Computed values

BeP2 (beryllium diphosphide) (space group #92), Li on the Be site, 1-in-16 replacement / HSE06 / theoretical widest gap in the density of states around EF: 1.497 eV / theoretical energy gap between occupied and unoccupied states: 0.000 eV
In2GaAlP4 (space group Pc) / PBE0 / theoretical widest gap in the density of states around EF: 2.644 eV / theoretical energy gap between occupied and unoccupied states: 2.644 eV; vs lab value: Al0.25Ga0.25In0.5P (alloy, F-43m): band gap = 2.25 eV (disordered alloy, at direct-indirect crossover composition)
YSeO3F (space group P21/c) / mBEEF / theoretical widest gap in the density of states around EF: 4.973 eV / theoretical energy gap between occupied and unoccupied states: 4.973 eV
Al2O3 (aluminum(III) oxide) (space group #6) / TASK / theoretical widest gap in the density of states around EF: 6.971 eV / theoretical energy gap between occupied and unoccupied states: 6.971 eV; vs lab value: Al2O3 (phase not stated): band gap = 9.0 eV (approximate)
zirconium hafnium oxide (Zr3HfO8) (space group #25) / MS2 / theoretical widest gap in the density of states around EF: 4.466 eV / theoretical energy gap between occupied and unoccupied states: 4.466 eV
CdZn6Se7 (space group R3m), neutral Cd-on-Zn antisite (site 3 of 6), 42-atom cell / HSE06 / theoretical widest gap in the density of states around EF: 1.964 eV / theoretical energy gap between occupied and unoccupied states: 1.964 eV
yttrium scandium indium nitride (YSc3In2N6) (space group #156), P on the N site (site 1 of 6), 1-in-24 replacement / r2SCAN / theoretical widest gap in the density of states around EF: 0.690 eV / theoretical energy gap between occupied and unoccupied states: 0.690 eV
Mg3Cd3Se5Te (space group #156), P on the Se site (site 5 of 5), 1-in-20 replacement / PBEsol (remark: doubtful: the moment doesn't fit the electron count, so bands are partly filled on this k-mesh) / theoretical widest gap in the density of states around EF: 0.839 eV / theoretical energy gap between occupied and unoccupied states: 0.000 eV
SnClBr (space group #62), neutral H at an interstitial site, 24-atom simulation cell / LDA / theoretical widest gap in the density of states around EF: 2.304 eV / theoretical energy gap between occupied and unoccupied states: 0.000 eV
francium zinc fluoride (Fr2ZnF4) (space group #139), O on the F site (next to 1 Zn), 1-in-20 replacement / PBEsol / theoretical widest gap in the density of states around EF: 3.568 eV / theoretical energy gap between occupied and unoccupied states: 0.000 eV
KHClI (space group #6), neutral H-site vacancy, 32-atom simulation cell / CAM-B3LYP (remark: doubtful) / theoretical widest gap in the density of states around EF: 4.837 eV
fergusonite gadolinium orthotantalate (space group #15), Bi on the Gd site, 1-in-4 replacement / DD-r²SCANH / theoretical widest gap in the density of states around EF: 5.446 eV / theoretical energy gap between occupied and unoccupied states: 5.446 eV / total magnetic moment per cell: 21 μ_B / highest spin magnetic moment among all atomic sites: 6.956 μ_B
magnesium cadmium zinc sulfide (Mg2CdZnS4) (space group #121), Ga on the Cd site, 1-in-4 replacement / HSE06 / theoretical widest gap in the density of states around EF: 2.695 eV / theoretical energy gap between occupied and unoccupied states: 0.000 eV
indium aluminum arsenide (InAl3As4) (space group #25) / PBEsol / theoretical widest gap in the density of states around EF: 1.177 eV / theoretical energy gap between occupied and unoccupied states: 1.177 eV
Lu2Si2O7 (lutetium disilicate) (space group #12), Sc on the Lu site, doped with 10% scandium / HSE06 / theoretical widest gap in the density of states around EF: 6.534 eV / theoretical energy gap between occupied and unoccupied states: 6.534 eV; vs lab value: undoped Lu2Si2O7 (C2/m): optical gap = 7.15 eV (10 K, exciton peak in synchrotron VUV luminescence excitation)
TiSi4C5 (space group #82), neutral Si-on-C antisite defect (next to 3 Si and 1 Ti), 40-atom simulation cell / PBEsol / theoretical widest gap in the density of states around EF: 0.966 eV / theoretical energy gap between occupied and unoccupied states: 0.966 eV